DFT results

compound	symmetry	case	functional	remark	result	observed
TaHfSr$_2$O$_6$	P4/mmm, #123	-	MACE-MPA-0 (machine-learned potential)	-	formation energy from the elements -3.26 eV per atom	-
Ga$_2$B$_4$N$_5$As	Cm, #8	-	r2SCAN+rVV10	-	V/N 12.8 A^3/atom	-
LaNbO4	P2/c	-	GGA-PBE	-	calculated E$_g$^dir 3.594 eV	LaNbO4 (monoclinic fergusonite, C2/c): band gap 4.35 eV (powder, UV-vis diffuse reflectance)
HfTiCN	R3m, #160	under uniaxial strain of +1.5% in the [0001] direction	GGA-PBE	-	calculated band gap 0.00 eV	-
AlTi$_6$SiC$_4$	P$\bar{6}$m2, #187	(0001) in-plane biaxial strain of +3%	rev-vdW-DF2	-	calculated band gap 0.00 eV	-
Pb3Se2Te	P-3m1	+1.5% biaxial strain in the (0001) plane	PW91	-	total energy per atom referenced to zero strain 2.835 meV per atom; average in-plane normal stress (+ tensile, − compressive) 0.957 GPa	-
InB$_7$N$_8$	Imm2, #44	-	LDA	doubtful: it includes the strain energy of another functional's geometry	formation energy from the elements -0.74 eV per atom	-
AlCo$_2$Sb	Pmn2$_1$, #31	-	GGA-PBE	-	formation energy from the elements -0.15 eV per atom	-
ZrMg$_{14}$Li	Amm2, #38	-	r²SCAN	-	V/N 22.3 A^3/atom	-
3R-WS2	R3m	-	optB88-vdW	without LO-TO splitting	highest-frequency Γ mode without LO–TO splitting 420 1/cm	WS2 (P63/mmc): highest zone-centre phonon 438 cm⁻¹ (at 300 K, by infrared reflectance, on a pressed pellet)
IrTaBa$_2$O$_6$	P4/mmm, #123	(001) in-plane biaxial strain of +4.5%	GGA-PBEsol	-	V/N 14.3 A^3/atom	-
In$_4$AsN$_3$	P$\bar{4}$3m, #215	under uniaxial strain of -0.75% in the [001] direction	GGA-PBE	-	V/N 18.9 A^3/atom	-
K5Cl4I	P4/mmm	-	GGA-PBE	-	density 2.227 g/cm3; average nearest-neighbor distance ⟨d$_{NN}$⟩ 3.244 angstrom; a-axis length 9.256 angstrom; c-axis length 4.041 angstrom; mean radius of the first coordination shell around the potassium site 3.343 angstrom	-
Hf4ZrNbN6	P3m1	-	PET-OMat-S (machine-learned potential)	-	formation energy from the elements -1.68 eV per atom	-
Sb2Se3	-	sheet	r²SCAN	-	electron affinity (EA) 4.91 eV	-
Bi3SbS6	-	sheet	HSE06@PBE	doubtful	electron affinity (EA) 5.05 eV	-